monoclinic TiZr2N2 (space group C2/m, monoclinic) / r2SCAN-L / computed Eg 0.00 eV
monoclinic GaAlAg4Y6 (space group C2/m, monoclinic) / HSE06 / computed Eg 0.00 eV
rhombohedral LaBr2 (space group R3m, rhombohedral) / PBEsol+D3(BJ) / computed Eg 0.00 eV
Au8Ag3 (space group C2/m) / HISS / computed Eg 0.00 eV
orthorhombic Ru6TaHf5 (space group Immm, orthorhombic), (001) slab, 6.8 Å film / SG4 / computed Eg 0.00 eV
hexagonal Ga3PtMg3Ge2 (space group P-62m, hexagonal) / r2SCAN+D3(BJ) / computed Eg 0.00 eV
chloromagnesite (MgCl2), two-dimensional crystal, 4 layers / rSCAN / computed Eg 6.59 eV; vs lab value: bulk MgCl2 (R-3m): band gap = 7.5 eV (estimated from Cl K X-ray emission and absorption spectra)
tetragonal Bi2Zn2Ba (space group I4/mmm, tetragonal), (100) slab, 7.5 Å film / PBEsol / computed Eg 0.00 eV